Task: estimate the DFT (PBE) result for the neutral V_Te defect in ordered InTe0.5Se0.5 in #123 (32-atom simulation cell, with respect to the elemental phases).
Answer: defect formation enthalpy ΔHf 0.82 eV

Task: estimate the PBE+D3(BJ) result for ε-gallium(II) telluride.
Answer: calculated energy band gap 0.22 eV
Experiment gives GaTe (layered, C2/m) a band gap of 1.8 eV (0 K).

Task: estimate the DFT (PBE) result for Co4NiCu in #8.
Answer: V/N 11.0 Å³ per atom

Q: What does r2SCAN+rVV10 give for the (001) facet of C2/c clinoferrosilite (ferrous metasilicate) (film thickness 7.5 Å)?
A: The VBM depth below vacuum is 4.66 eV.

Task: estimate the PBEsol+D3(BJ) result for a neutral O interstitial in LaBi2O4Cl in P4/mmm (32-atom cell) (remark: doubtful: the moment doesn't fit the electron count, so bands are partly filled on this k-mesh).
Answer: total spin magnetic moment of the cell 1.731 μ_B and largest atomic spin magnetic moment 0.442 μ_B

Q: What does DFT-LDA give for ordered In0.5Ga0.5Se0.75Te0.25 in #156 (at a (0001) biaxial strain of -3%, indices referred to the ordered structure's axes)?
A: The calculated ε(lowest unoccupied) − ε(highest occupied) is 0.000 eV.

Q: What does PBE0@PBE give for a sheet of ordered W0.5Mo0.5S2 in #8 (1L)?
A: The electron affinity is 3.35 eV.

Q: What does DFT (PBE) give for HfTiN in #65?
A: The density of states within about 0.4 eV of the Fermi energy is 0.488 states/eV per atom.

Q: What does DFT (PBE) give for the (100) surface of AgCuS in Cmcm (5.9 Å film)?
A: The VBM depth below vacuum is 5.40 eV.

Task: estimate the PW91 result for the (110) surface of Rb2ClBr in P4/mmm (5.8 Å film).
Answer: electron affinity 1.67 eV

Q: What does hybrid DFT (HSE06) give for the (11-20) facet of ordered Sn0.25Si0.75 in #156 (8.1 Å slab, dangling bonds saturated with H)?
A: The electron affinity is 2.99 eV.

Task: estimate the DFT (PBE) result for the La_Y defect in cubic Laves phase YRh2 (with 25% lanthanum).
Answer: density of states within about 0.4 eV of the Fermi energy 0.681 states/eV per atom

Task: estimate the PBEsol+D3(BJ) result for NaCl-type magnesium telluride (remark: doubtful: it includes the strain energy of another functional's geometry).
Answer: ΔEf -0.82 eV atom⁻¹
When MgTe (wurtzite (B4), P63mc) is measured, the formation enthalpy is -208 kJ/mol (298 K).

Q: What does rSCAN give for the (010) surface of W2GeSi3 in Amm2 (9.2 Å film) (remark: doubtful)?
A: The density of states within about 0.2 eV of the Fermi energy is 0.454 states/eV per atom.

Q: What does DFT-LDA give for the (10-10) surface of Sc2VN3 in P-3m1 (10.5 Å film)?
A: The mean nearest-neighbour (NN) spacing is 2.034 Å, the geometric slab thickness excluding atomic radii is 9.400 Å and the shortest nearest-neighbor distance is 1.833 Å.

Q: What does DFT (r2SCAN) give for Zn substituting for Al (site 1 of 2) in InGaAlAs3 in Pm (1 in 4)?
A: The lattice parameter a is 7.116 Å, the cell parameter along the b axis is 4.091 Å, the c-axis lattice parameter is 10.10 Å, the avg. dopant–NN distance (4 neighbors) is 2.466 Å and the per-atom volume change ΔV/V0 is -0.318 %.

Q: What does vdW-DF give for a sheet of ordered W0.5Mo0.5SSe in #6 (1L) (remark: doubtful)?
A: The VBM depth below vacuum is 6.01 eV.

Task: estimate the rev-vdW-DF2 result for the neutral Cu_i defect in trigonal GST-147 (36-atom simulation cell, with respect to the elemental phases) (remark: doubtful).
Answer: defect formation enthalpy ΔHf 1.06 eV

Task: estimate the DFT (PBEsol) result for RuFe2Ni in P4/mmm.
Answer: magnetic moment 1.28 μB per atom

Q: What does HSE06@PBE give for ordered GaAs0.25P0.75 in #215?
A: The calculated energy band gap is 1.92 eV.
When GaAs0.25P0.75 (alloy, F-43m) is measured, the band gap is 2.12 eV (300 K, indirect, single-crystal epitaxial film, optical measurement).

Q: What does DFT (r2SCAN) give for ordered Ba0.5Sr0.5TiO3 in #123?
A: The calculated energy band gap is 2.22 eV.
In the lab, Ba0.5Sr0.5TiO3 (alloy, Pm-3m) shows an optical gap of 3.05 eV (film, spin-coated at 5500 rpm on Si(100), annealed 850 C, reflectance Tauc plot).

Q: What does DFT (PBE) give for a neutral Cu-on-Y antisite in YCu in Pm-3m (32-atom cell)?
A: The density of states within about 0.4 eV of the Fermi energy is 0.726 states/eV per atom.

Q: What does revTPSS give for CsSnI2Cl in P4/mmm?
A: The orientationally averaged effective hole mass (harmonic average) is 0.054 m0.

Task: estimate the DFT (PBE) result for Nb2BP in #194.
Answer: V/N 14.1 Å³ per atom

Q: What does rev-vdW-DF2 give for a neutral N vacancy (site 2 of 4) in ScAl5N6 in R3 (24-atom cell)?
A: The total spin magnetic moment of the cell is 0.997 μ_B and the largest atomic spin magnetic moment is 0.295 μ_B.

Q: What does DFT-LDA give for the Co_Sc defect in Li5ScN2Te in #123 (substitution level 1/4)?
A: The lattice parameter a is 4.090 Å, the c-axis lattice parameter is 7.819 Å, the avg. dopant–NN distance (2 neighbors) is 1.861 Å and the per-atom volume change ΔV/V0 is -1.340 %.

Task: estimate the AM05 result for the (10-10) facet of 1T-platinum ditelluride (film thickness 10.5 Å).
Answer: density of states within about 0.2 eV of the Fermi energy 0.390 states/eV per atom

Task: estimate the MACE-MPA-0 (machine-learned potential) result for In2Ga3As5 in Imm2 (remark: without LO-TO splitting).
Answer: highest phonon wavenumber at q = 0 (without LO–TO splitting) 239 cm⁻¹
Measurements on In0.4Ga0.6As (alloy, F-43m) find a highest zone-centre phonon of 260 cm⁻¹ (far-infrared reflectivity).

Q: What does DFT (PBEsol) give for the (110) facet of fcc nickel (film thickness 14.7 Å) (remark: doubtful)?
A: The magnetic moment is 0.64 μB per atom.

Q: What does PBE0@PBE give for the (11-20) surface of GaAlO3 in R-3 (7.4 Å film)?
A: The VBM depth below vacuum is 8.79 eV.

Task: estimate the DFT (PBE) result for a (001) film of YbSi (with a thickness of about 8 Å).
Answer: density of states within about 0.2 eV of the Fermi energy 1.878 states/eV per atom

Q: What does PBEsol+D3(BJ) give for the Sn_Sb defect in a sheet of ordered BiSbSe0.5Te2.5 (substitution level 1/4) (remark: doubtful)?
A: The total spin magnetic moment of the cell is 0.000 μ_B and the largest atomic spin magnetic moment is 0.000 μ_B.